First-principles data

1. MnFe3B2 [#42]: HSE volume 9.8 Å³/atom
2. AlGa2N2As [#44]: SevenNet-0 (machine-learned potential) volume 14.8 Å³/atom
3. PdPtSi2 [Pmc21]: BEEF-vdW volume 15.4 Å³/atom
4. SrPt2GeAl [I-4m2]: rev-vdW-DF2 volume 20.1 Å³/atom
5. Be2ZnHgS4 [P-42m], -1% biaxial strain in the (001) plane: r²SCAN volume 18.0 Å³/atom
6. RuPbTeO6 [#149], at 2.5 GPa: CAM-B3LYP volume 14.0 Å³/atom
7. Zn3Hg2S2Te3 [#44]: HISS volume 26.9 Å³/atom
8. scandium monoselenide (ScSe) [#194]: r²SCAN volume 20.6 Å³/atom; vs observed: ScSe (Fm-3m): volume = 20.09 Å³/atom (diffraction)